First-principles data

We ran PBE on AgO (Fm-3m) and found that its computed energy band gap is 0.00 eV. In experiments on AgO (P21/c), the band gap is 1.1 eV (upper end of a quoted experimental range).

When lithium chromium telluride (LiCrTe2) (Fd-3m) is calculated with r2SCAN, the computed energy band gap is 0.12 eV.

When NbBr3F6 (C2) is calculated with HSE06, the computed energy band gap is 3.00 eV.

We ran r2SCAN on lithium lanthanum gold oxide (LiLaAu2O5) (P1) and found that its computed energy band gap is 1.67 eV.

When D019 Fe3Ge (P63/mmc) is calculated with PBE, the computed energy band gap is 0.00 eV.

When titanium oxide (TiO2) (Cmce) is calculated with r2SCANh, the computed energy band gap is 4.00 eV. As measured, TiO2 (anatase, I41/amd) has a band gap of 3.29 eV.

When ordered SrSe0.25S0.75 (C2/m) is calculated with HSE06, the computed energy band gap is 3.27 eV.

We ran HSE06 on cesium aluminum fluoride (CsAl2F7) (P4/mmm) and found that its computed energy band gap is 8.27 eV.

When ordered Na0.75Li0.25O (P-6m2) is calculated with HSE06, the computed energy band gap is 3.79 eV.

We ran r2SCAN+D4 on HfONH (P-42_1m) and found that its computed energy band gap is 3.72 eV.

We ran HSE06 on HgZr5Se4 (R3m) and found that its computed energy band gap is 0.00 eV.

When orthorhombic GeS (Pnma) is calculated with DD-r2SCANH with spin-orbit coupling, the computed energy band gap is 1.74 eV. Experiment gives GeS (Pnma) a band gap of 1.8 eV (300 K).

We ran HSEsol on CuB2PS6 (C2) and found that its computed energy band gap is 2.53 eV.

We ran HSE06 on SrSiO3 (P-1) and found that its computed energy band gap is 6.19 eV.

We ran r2SCAN on sodium barium tungsten oxide (Na2Ba2W3O12) (P1) and found that its computed energy band gap is 5.10 eV.

When cubic perovskite CsCdBr3 (Pm-3m) (start: HSE06) is calculated with GW (G0W0@HSE06), the computed energy band gap is 3.11 eV. Experiment gives CsCdBr3 (P63/mmc) an optical gap of 4.1 eV (experimental value quoted from earlier work).

We ran HSE06 on Ba3Ho4O9 (R32) (remark: 4f levels left out) and found that its computed energy band gap is 4.80 eV.

We ran HSE06 on LaMnPO (P4/nmm) and found that its computed energy band gap is 1.83 eV. Experimentally, it has a band gap of 1.0 eV (295 K, infrared transmission).

When L-SbOF is calculated with r2SCAN, the computed energy band gap is 3.56 eV.

When Zn2(NH2)Cl3 (C2) is calculated with r2SCAN, the computed energy band gap is 4.27 eV.

We ran HSE06 on cesium nickel sulfide (Cs2Ni3S4) (Fmmm) and found that its computed energy band gap is 2.41 eV.

We ran r2SCAN on calcium carbide (CaC2) (Cmc2_1) and found that its computed energy band gap is 3.29 eV.

When dolomite-type BaTi(BO3)2 (start: r²SCAN) is calculated with GW (G0W0@r2SCAN), the computed energy band gap is 4.97 eV.

We ran GW (G0W0@r2SCAN) on Ac2O2S (P-3m1) and found that its computed energy band gap is 4.64 eV.